Simulation summary

At the r2SCAN level, BaCaBe4P4 [Cmmm] shows a V/N of 17 Å3/atom.
According to r2SCAN, Mg5Ni3Ga2 [Cmcm] (no spin) has a V/N of 17 Å3/atom.
According to r2SCAN, KGdGeS₄ [No. 4] has a V/N of 26 Å3/atom.
According to r2SCAN+U, Ni7O8 [Cmmm] has a V/N of 10 Å3/atom.
According to r2SCAN+rVV10, FeOCl·2H₂O [No. 13] has a V/N of 10 Å3/atom.
According to r2SCAN, Pt₂Sb [No. 36] has a V/N of 18 Å3/atom.
According to r2SCAN, Hf₅Pt₃ [No. 193] has a V/N of 19 Å3/atom.
According to r2SCAN, Cs2SeF6 [Fm-3m] (no spin) has a V/N of 21 Å3/atom.
At the r2SCAN+rVV10 level, Ag₂La₂MgTe₅ [No. 160] shows a V/N of 34 Å3/atom.
According to r2SCAN+U, Fe₁₃Mo₃O₂₄ [No. 164] has a V/N of 11 Å3/atom.
At the HSE06+D3 level, AsI₃ [No. 148] shows a V/N of 36 Å3/atom. When it is measured, the volume is 40.19 Å³/atom (diffraction).
According to r2SCAN+rVV10, CsHg4Cl5 [Cm] has a V/N of 31 Å3/atom.
At the r2SCAN+U level, Mg₂Ni₃O₈ [No. 10] shows a V/N of 10 Å3/atom.
At the r2SCAN level, ScBeCF [P-3m1] shows a V/N of 11 Å3/atom.
At the r2SCAN level, KCo₄S₄ [No. 139] shows a V/N of 19 Å3/atom.
According to PBE, La4Mn3HfO12 [P-1] has a V/N of 13 Å3/atom.
At the r2SCAN level, LaOsSbO [No. 129] shows a V/N of 20 Å3/atom.
At the r2SCAN level, MgBeH₄ [No. 82] shows a V/N of 11 Å3/atom.
According to r2SCAN, InSe [No. 58] has a V/N of 28 Å3/atom.
According to r2SCAN+rVV10, Na₂PdO₂ [No. 71] has a V/N of 13 Å3/atom.
According to r2SCAN+rVV10, HgPt2Te3 [P-3m1] has a V/N of 25 Å3/atom.
At the r2SCAN+D4 level, NH₂Se₂Br₂ [No. 2] shows a V/N of 22 Å3/atom.
At the PBE level, BaIn₂P₂ [No. 194] shows a V/N of 29 Å3/atom. In the lab, BaIn2P2 (P21/m) shows a volume of 26.92 Å³/atom (90 K, diffraction).
At the r2SCAN level, Mn₂Co₄GaP [No. 166] shows a V/N of 11 Å3/atom.